DFT results

TiPt2S2Se4, sheet, -2% uniaxial strain along a shortest lattice vector by r²SCAN (remark: doubtful) => EA 4.94 eV
lanthanum scandium oxide [P3m1] by GGA-PBE => formation energy -3.31 eV/atom
rock-salt TiN [Fm-3m], +1.5% uniaxial strain along [001] by GFN1-xTB (tight binding) => mean atomic volume 9.2 A^3/atom; vs lab value: unstrained TiN (Fm-3m): volume 9.49 Å³/atom (diffraction)
Ca₂MgZn₃O₆ [R3], -1% biaxial strain in the (0001) plane by PBE+D3(BJ) => harmonic average of the effective mass of holes over crystal directions 2.177 m₀
InGaAlP₃ [Imm2] by GGA-PBE => bulk modulus 72 GPa
Zr₂CN [P4/mmm], +1.5% uniaxial strain along [100] by vdW-DF-cx (remark: without LO-TO splitting) => highest phonon wavenumber at q = 0 (without LO–TO splitting) 524 1/cm
MgCdZn₂S₄ [P3m1], -3% uniaxial strain along [0001] by GGA-PBEsol => mean atomic volume 21.1 A^3/atom
ScInGaN₃ [Cm] by r²SCAN (remark: doubtful: it includes the strain energy of another functional's geometry) => formation energy -0.85 eV/atom
CoZnO₂ [P3m1], -2.4% biaxial strain in the (0001) plane by PET-OMat-S (machine-learned potential) => mean atomic volume 12.1 A^3/atom
ScZnAlO₄ [R3m], -2% biaxial strain in the (0001) plane by GGA-PBEsol => cell parameter a 3.154 Å, unit cell dimension c 25.70 Å, density 4.530 g/cm3, average nearest-neighbor distance 1.917 Å, shortest O–X distance (X in the first shell) 1.821 Å, longest O–X distance (X = first-shell neighbor) 2.109 Å
CsNiCl3-type cesium cadmium tribromide, +5.4% shear strain between [11-20] and [1-100] by GGA-PBEsol => average nearest-neighbor distance 2.955 Å, shortest Br–X distance (X in the first shell) 2.754 Å, longest Br–X distance (X = first-shell neighbor) 2.784 Å
Li3Sn2Bi2 [C2/m] by PET-MAD-S 1.6 (machine-learned potential) => bulk modulus 10 GPa
ThBiSe [P4/nmm] by SevenNet-l3i5 (machine-learned potential) => single-crystal elastic constant C44 11.63 GPa, isotropic Poisson ratio (VRH) 0.390, polycrystalline longitudinal sound velocity 3.098 km s⁻¹, isotropic aggregate VS 1.313 km s⁻¹, Debye temperature (elastic) 144.4 K
CaPbTi2O6 [P4mm], +1.2% uniaxial strain along [110] by GGA-PBEsol => CBM effective mass 0.69 m₀
spinel cadmium indium oxide, +0.8% biaxial strain in the (001) plane by GGA-PBE (remark: doubtful) => harmonic average of the effective mass of holes over crystal directions 1.782 m₀
Ti2PtNiSi4 [Pm] by GGA-PBE => density 6.441 g/cm3, average nearest-neighbor distance 2.410 Å, cell parameter a 5.415 Å, lattice parameter b 3.662 Å, unit cell dimension c 6.005 Å, lattice parameter β (conventional cell) 90.60 °